DFT results

formula  space group  system  expt.  functional  remark  result
WNbAlN3  P-62c  -  -  vdW-DF-cx  -  mean density of states in a window of roughly ±0.4 eV centred on EF 0.258 states/eV per atom
orthorhombic barium hydride  -  -  volume 18.54 Å³/atom (diffraction)  DFT (PBE)  -  atomic volume 18.5 A^3/atom
HfPdS4  No. 10  -  -  r2SCAN+rVV10  -  average nearest-neighbor distance at the 3-coordinate S site 2.479 angstrom
TaO  Pm-3m  -  -  DFT (r2SCAN)  -  polycrystalline Poisson's ratio ν (Hill average) 0.239; isotropic aggregate VP 6.294 km/s; transverse elastic wave velocity in the polycrystal 3.687 km/s; θD^el 525.5 K
Ba3SrZr2O8  No. 38  ε_[001] = -1.5%, uniaxial  -  rigid-ion Morse (force field)  -  atomic volume 16.6 A^3/atom
rutile stannic oxide  No. 136  ε_[001] = +1%, uniaxial  unstrained SnO2 (rutile, P42/mnm): a = 4.736, c = 3.185 Å; unstrained SnO2 (tetragonal, P42/mnm): density 7 g/cm³  DFT (PBEsol)  -  a-axis length 4.756 angstrom; lattice constant c 3.249 angstrom; density 6.812 g/cm^3; avg. NN distance rNN 2.062 angstrom; shortest Sn–neighbor distance in the first coordination shell 2.062 angstrom; maximum first-shell Sn–neighbour separation r_max 2.081 angstrom
rock-salt TiN  Fm-3m  -0.8% uniaxial strain along [111]  -  DFT (PBE)  -  mean density of states in a window of roughly ±0.2 eV centred on EF 0.424 states/eV per atom; ⟨vF⟩ 7.001 10⁵ m/s; energy relative to the unstrained structure 0.787 meV atom⁻¹; σ_uniaxial (tensile > 0) -3.270 GPa
Zn2Al5  No. 12  (001) plane strained biaxially by +3%  -  DFT (r2SCAN)  doubtful  energy relative to the unstrained structure 13.47 meV atom⁻¹
Ga2S2Te  No. 109  -  -  revTPSS  -  atomic volume 25.7 A^3/atom
Co4GaGe3  No. 146  (11-20) plane strained biaxially by +2%  -  CHGNet 0.3.0 (machine-learned potential)  -  atomic volume 12.6 A^3/atom
SrMg2As2  No. 164  -  -  DFT (PBEsol)  -  calculated minimum direct energy gap 1.380 eV
In3PAs2  No. 119  -  -  DFT (r2SCAN)  -  elastic constant C13 48.13 GPa; elastic constant C33 88.55 GPa; elastic constant C44 41.07 GPa; polycrystalline Poisson's ratio ν (Hill average) 0.285; Vickers hardness (empirical model) 4.682 GPa; isotropic aggregate VP 4.412 km/s
Mg2AsCl  No. 156  -  -  HSE06@PBE  -  calculated band gap Eg 2.01 eV
HfSe2  -  sheet, +4% biaxial strain in its plane  -  PBE+SOC  -  EA 4.84 eV
ZnZr2NiIn  Cmmm  at 5 GPa  -  DFT (r2SCAN)  -  mean density of states in a window of roughly ±0.2 eV centred on EF 0.525 states/eV per atom
molybdenum phosphide  No. 194  -  -  PW91  -  mean density of states in a window of roughly ±0.4 eV centred on EF 0.445 states/eV per atom
YScN2  No. 123  -  -  PET-MAD-S 1.6 (machine-learned potential)  -  atomic volume 13.1 A^3/atom
AlZrTaC3  No. 15  -  -  DFT (LDA)  doubtful: it includes the strain energy of another functional's geometry  formation energy per atom -0.34 eV/atom
wurtzite cadmium sulphide  -  -  shear modulus 15 GPa (hexagonal, 293 K, polycrystal average from single-crystal data), Young's modulus 45 GPa, C11 84.31 GPa (wurtzite, single crystal, 300 K, adiabatic), C12 54 GPa (greenockite, single crystal, 298 K), C13 46.3 GPa (wurtzite), C33 93.61 GPa (hexagonal, single crystal, 298 K)  SevenNet-0 (machine-learned potential)  -  Voigt–Reuss–Hill shear modulus 13.51 GPa; aggregate Young's modulus Y (VRH) 37.29 GPa; elastic constant C11 70.04 GPa; elastic constant C12 45.31 GPa; elastic constant C13 38.11 GPa; elastic constant C33 83.53 GPa
CdIn2GeO6  No. 187  -  -  DFT (PBEsol)  -  mean density of states in a window of roughly ±0.2 eV centred on EF 0.086 states/eV per atom
In6As5Sb  No. 156  -  -  GFN1-xTB (tight binding)  without LO-TO splitting  highest Γ-point phonon frequency 237 cm^-1
Sn4Se5S3  Cm  +1.5% uniaxial strain along [001]  -  PBE+D3(BJ)  -  a-axis length 13.05 angstrom; lattice parameter b 7.542 angstrom; lattice constant c 6.039 angstrom; density 5.398 g/cm^3; avg. NN distance rNN 2.652 angstrom; shortest S–neighbor distance in the first coordination shell 2.603 angstrom
ZrSnS3Se  No. 156  (0001) plane strained biaxially by -1.2%  -  PBE+D3(BJ)  -  calculated minimum direct energy gap 1.224 eV
HfNb2N3  No. 139  ε_[001] = +2%, uniaxial  -  PET-MAD-S 1.6 (machine-learned potential)  -  atomic volume 11.3 A^3/atom
LiInO2  I41/amd  +3% biaxial strain in the (001) plane  -  MACE-MPA-0+D3(BJ) (machine-learned potential)  -  energy relative to the unstrained structure 13.15 meV atom⁻¹; average of the two in-plane principal stresses (tension taken as positive) 6.008 GPa
magnesia  No. 186  cell parameters taken from ZnO  unstrained MgO (Fm-3m): band gap 7.8 eV  hybrid DFT (HSE06)  -  calculated band gap Eg 5.06 eV
PdCrO2  C2/m  +1.5% uniaxial strain along [010]  -  DFT (PBE)  -  a-axis length 4.979 angstrom; lattice parameter b 3.021 angstrom; lattice constant c 6.298 angstrom; density 6.898 g/cm^3; avg. NN distance rNN 1.990 angstrom; shortest Cr–neighbor distance in the first coordination shell 1.978 angstrom
Ga2PAs  No. 156  P3m1 configuration, 33% heteroatomic pairs  -  r2SCAN+D3(BJ)  -  atomic volume 21.4 A^3/atom
KCu2NbSe4  No. 40  (001) plane strained biaxially by -2.4%  -  PBEsol0  -  calculated band gap Eg 2.94 eV
cristobalite-like boron phosphate  -  ε_[110] = -1.5%, uniaxial  unstrained BPO4 (high-cristobalite type, I-4): refractive index 1.597 (at 589 nm, mean index); unstrained BPO4 (tetragonal I-4): electronic permittivity 2.7 (single crystal, in the basal plane, 300 K, FTIR reflectivity)  RPBE  -  relative permittivity εr (electronic contribution, averaged over directions) 2.593; directionally averaged long-wavelength refractive index 1.610
FeCo3  No. 187  -  -  DFT (PBE)  -  formation energy per atom 0.04 eV/atom
GeSi4C5  No. 119  ε_[110] = -1.2%, uniaxial  -  r2SCAN+D3(BJ)  -  atomic volume 10.5 A^3/atom